Computed values

[PET-OMAD-S (machine-learned potential)] CuO (space group P42/mmc), neutral O vacancy, 32-atom cell, Cu-rich: E_f = 0.68 eV
[PET-OMAD-S (machine-learned potential)] eta2-AlCu: cell volume per atom = 13.6 Å3/atom [measured: volume = 14.03 Å³/atom (diffraction)]